Calculated properties

PbZrO3 (Amm2), +3% biaxial strain in the (100) plane, other dimensions held
functional: DFT-r2SCAN
calculated band gap: 3.12 eV

Bi₂Pb₂Se₅ (#164), (0001) in-plane biaxial strain of -1%
functional: HSE06@PBE
calculated smallest direct gap: 0.811 eV

Ge-III, uniaxial [110] strain of +1.2%
functional: DFT-PBE
remark: without LO-TO splitting
highest zone-center phonon: 268 cm⁻¹
measured: unstrained Ge (diamond cubic, Fd-3m): highest zone-centre phonon 300.5 cm⁻¹ (300 K, micro-Raman spectroscopy)

1T-NiTe2 (P-3m1)
functional: PBE+D3(BJ)
formation energy: -0.27 eV per atom
measured: formation enthalpy -21 kcal/mol, or -0.304 eV/atom (298 K)

K₄SbTaO₆ (#143), ε = -4.5% along [0001], all other strain components zero
functional: SevenNet-l3i5+D3(BJ) (machine-learned potential)
lowest optical phonon at the zone centre (negative if imaginary): 70.83 cm⁻¹

InSc₆N₇ (#12)
functional: DFT-PBE
shortest distance from In to its first shell of neighbours: 2.267 Å
longest distance from In to its first shell of neighbours: 2.362 Å

Sn₂PtS₆ (#164)
functional: PBE+D3(BJ)
density: 5.549 g/cm³
mean distance to the nearest neighbour: 2.517 Å
lattice constant a: 3.632 Å
lattice constant c: 16.37 Å
mean distance from the Pt site to its 6 nearest neighbours: 2.408 Å

KBe2BO3F2 (R32)
functional: mBJ
calculated smallest direct gap: 10.14 eV
measured: optical gap 8.43 eV (UV absorption edge)

AlIn₃Sb₄ (#160), (0001) in-plane biaxial strain of +4.5%
functional: DFT-PBEsol
energy relative to the unstrained cell: 35.69 meV/atom
mean in-plane stress, positive in tension: 3.588 GPa

Dy2CoSi2 (C2/m)
functional: DFT-PBE
formation energy: -0.76 eV per atom

Sr3Hf2ZrO9 (P4/mmm), -1.5% biaxial strain in the (001) plane
functional: SCAN
calculated band gap: 4.10 eV

Ga₃Hf₅ (#193), (0001) in-plane biaxial strain of +2.4%
functional: DFT-r2SCAN
lattice constant a: 8.134 Å
lattice constant c: 5.593 Å
density: 11.42 g/cm³
mean distance to the nearest neighbour: 2.781 Å
shortest distance from Ga to its first shell of neighbours: 2.775 Å
longest distance from Ga to its first shell of neighbours: 3.319 Å
measured: unstrained Ga3Hf5 (P63/mcm): a = 7.962, c = 5.677 Å (diffraction)

Al₂GaScN₄ (#8), uniaxial [010] strain of -1.5%
functional: DFT-r2SCAN
hole mass (harmonic mean over directions): 1.265 m_e
energy relative to the unstrained cell: 2.275 meV/atom
uniaxial stress, positive in tension: -4.174 GPa

Tl2LiInCl6 (P-3m1), -1% uniaxial strain along [0001]
functional: DFT-PBE
lattice constant a: 7.227 Å
lattice constant c: 6.308 Å
density: 4.325 g/cm³
mean distance to the nearest neighbour: 2.707 Å
shortest distance from In to its first shell of neighbours: 2.539 Å
longest distance from In to its first shell of neighbours: 2.539 Å

PbAgLa₂Sb₄ (#115)
functional: DFT-PBE
calculated band gap: 0.00 eV

Cd3ZnS3Se (Imm2)
functional: DFT (LDA)
hole mass (harmonic mean over directions): 0.247 m_e